First-principles data

tetragonal chromium monoboride was studied in MACE-MPA-0 (machine-learned potential), where its volume equals 8.2 Å³ per atom. In the lab, CrB (Cmcm) shows a volume of 8.50 Å³/atom (diffraction).

Within PET-OMat-S+D3(BJ) (machine-learned potential), rock salt silver monobromide is found to have a volume of 23.5 Å³ per atom. Experiment gives it a volume of 24.04 Å³/atom (diffraction).

Ga₂K₂O₂TeS (No. 25) (superlattice period 1 + 1) was studied in r2SCAN meta-GGA, where its volume equals 23.1 Å³ per atom.

Within DFT-LDA, B2 RuV is found to have a volume of 12.9 Å³ per atom. Experiment gives it a volume of 13.37 Å³/atom (diffraction).

Within DFT (PBEsol), WMoB₄ (No. 160) (superlattice period 1 + 1) is found to have a volume of 9.0 Å³ per atom.

Within r2SCAN meta-GGA, CuRu₂Hf (No. 123) is found to have a volume of 14.6 Å³ per atom.

Within PET-OMAD-S (machine-learned potential), Hf2As (I4/mmm) is found to have a volume of 18.7 Å³ per atom.

Sn₂ZnMgSb₄ (No. 82) (superlattice period 3 + 3) was studied in HSE06 hybrid DFT, where its volume equals 33.2 Å³ per atom.